First-principles data

Pb<sub>3</sub>ZrTi<sub>2</sub>O<sub>9</sub> in P4mm, #99, +0.5% [001] uniaxial strain by DFT-LDA => calculated band gap 1.46 eV
Ba<sub>2</sub>ZrTiO<sub>6</sub> in P4/mmm, #123, +1% [001] uniaxial strain by DFT (PBEsol) => calculated band gap 1.80 eV [lab value: unstrained Ba2ZrTiO6 (alloy, Pm-3m): band gap = 3.3 eV (diffuse reflectance)]
Al1 Bi1 Fe2 O6 in R3, rhombohedral by DFT (PBE) => calculated lowest direct band-gap energy E<sub>dir</sub> 0.585 eV
8H-SiC in P63mc, +1.6% uniaxial strain along [1-100], other dimensions held by DFT (PBE) => hole effective mass (harmonic mean over directions) 0.565 m_0, strain energy 3.912 meV/atom, uniaxial stress σ (positive in tension) 7.477 GPa [lab value: unstrained SiC (4H, P63mc): hole mass = 1 m_e (density-of-states)]
ScGaO<sub>3</sub> in R32, #155, 12% unlike-species pairs, R32 ordering by DFT (PBEsol) => energy relative to the R3c ordering -2.786 meV/atom
TaW<sub>2</sub>MoC<sub>4</sub> in Amm2, #38 by PET-OMat-S (machine-learned potential) => cell volume per atom 10.8 Å^3/atom
GeTiO<sub>4</sub> in P-42<sub>1</sub>m, #113, using the HfTiO<sub>4</sub> cell parameters by DFT (PBE) => electron band mass 2.11 m_0
CrTiCN in Cm, #8 by DFT (PBEsol) => heat of formation -0.86 eV per atom
RuNi3SiGe3 in Pm by r2SCAN meta-GGA => density ρ 8.141 g/cm^3, ⟨d<sub>NN</sub>⟩ 2.351 angstrom, length of lattice vector a 5.502 angstrom, lattice constant b 3.172 angstrom, unit cell dimension c 6.114 angstrom, ∠(a, c) of the conventional cell 90.14 degrees
Fe<sub>4</sub>N in Pm-3m, #221 by DFT (PBE) (remark: doubtful) => longitudinal sound velocity v<sub>l</sub> (polycrystalline) 6.351 km/s, aggregate shear-wave velocity V<sub>S</sub> 2.629 km/s, elastic-constant Debye temperature T<sub>D</sub> 399.1 K
rock-salt VN in Fm-3m by r2SCAN meta-GGA => B<sub>0</sub> 336 GPa [lab value: VN (B1, Fm-3m): bulk modulus = 268 GPa (film on MgO substrate, may not reflect bulk value)]
Sr<sub>2</sub>ZrSnO<sub>6</sub> in P4/m, #83 by AM05 => hole effective mass (harmonic mean over directions) 1.138 m_0
AgBP<sub>2</sub>S<sub>6</sub>, two-dimensional structure, isotropic in-plane strain of -1.5% by DFT (PBE) => ⟨d<sub>NN</sub>⟩ 2.041 angstrom, thickness excluding van der Waals radii 3.604 angstrom, minimum first-shell distance around P 1.979 angstrom, distance from P to its farthest first-shell neighbor 2.194 angstrom
Mg<sub>3</sub>SeTe<sub>2</sub> in P3m1, #156 by DFT (PBEsol) => electron band mass 0.20 m_0
CoRhAsBi in P3m1, #156 by DFT-LDA => electronic density of states near the Fermi level (within about 0.2 eV) 0.721 states/eV per atom, mean carrier speed at the Fermi energy 4.367 10⁵ m/s
Pd<sub>2</sub>NCl in P-4m2, #115 by DFT (PBEsol) => cell volume per atom 14.9 Å^3/atom
CrMoC in P3m1, #156, using the HfMoC cell parameters by WC => electronic density of states near the Fermi level (within about 0.2 eV) 0.928 states/eV per atom, mean carrier speed at the Fermi energy 2.463 10⁵ m/s, spin polarization near E<sub>F</sub> 55.38 %, largest local magnetic moment (spin contribution) 1.411 μB
MgInAlO<sub>4</sub> in Imma, #74 by HSE06@PBE => calculated band gap 4.08 eV
LuCo3Pt2Sb in R-3m by DFT (PBE) => cell volume per atom 15.6 Å^3/atom
CoAuIn<sub>2</sub> in Cmmm, #65, +1% (100) biaxial strain by DFT (PBE) => distance from Au to its farthest first-shell neighbor 2.886 angstrom, relative change in the (100) interplanar spacing -0.767 %
InGaN<sub>2</sub> in P-4m2, #115, +4.5% axial strain along [001] at fixed cross-section by SevenNet-l3i5 (machine-learned potential) => lowest zone-center optical phonon frequency (negative if imaginary) 140.9 cm⁻¹
Ga4Se3Te3 in C2/m, on the lattice of Sb4Se3Te3 by DFT-LDA => calculated band gap 0.00 eV
NaZnSn in P6<sub>3</sub>/mmc, #194 by DFT (PBE) => heat of formation -0.10 eV per atom
Al<sub>5</sub>PAs<sub>4</sub> in R3m, #160 by GFN1-xTB (tight binding) => cell volume per atom 21.6 Å^3/atom